First-principles data

According to r2SCAN, rhombohedral Pd2SiGe2 (R3m) has a calculated band gap of 0.00 eV.
According to DD-RSH-CAM, SnBr2 (P-3m1) has a calculated band gap of 3.07 eV. As measured, SnBr2 (Pnma) has a band gap of 3.4 eV (powder, 300 K, diffuse reflectance).
According to PBEsol, brannerite-type ZnV2O6 (C2/m) has a calculated band gap of 2.13 eV. In experiments on it, the band gap is 2.09 eV (powder, diffuse reflectance).
At the MS-PBEl level, tetragonal MgZrIrRh (P-42m) shows a calculated band gap of 0.00 eV.